Computed values

Calculations on RaAlGeH (space group P3m1) with r2SCANh yield a calculated min. direct gap of 1.72 eV and a D_calc of 5.94 g/cm3. Calculations on magnesium molybdate (space group F-43m) with r2SCAN meta-GGA yield a calculated min. direct gap of 5.03 eV. Measurements on MgMoO4 (C2/m) find a band gap of 4.97 eV (single crystal, optical absorption edge). Calculations on Na4NiSbO6 (space group C2) with r2SCAN+U yield a calculated min. direct gap of 0.74 eV. Calculations on KScSe2 (space group R-3m) with DFT (PBE) yield a calculated min. direct gap of 1.98 eV. Calculations on Cs2Sb3 (space group Fmmm) with HSEsol yield a calculated min. direct gap of 0.67 eV, a D_calc of 4.42 g/cm3 and an energy above the convex hull of competing phases of 29 meV per atom. With r2SCAN meta-GGA, we obtain for ferric selenide (space group Cc) a calculated min. direct gap of 0.77 eV. With HSE06 hybrid DFT, we obtain for RbBa2CuC6 (space group P-6m2) a calculated min. direct gap of 3.47 eV and a D_calc of 2.74 g/cm3. With r2SCAN meta-GGA, we obtain for lead fluosilicate (space group R-3m) a calculated min. direct gap of 6.95 eV.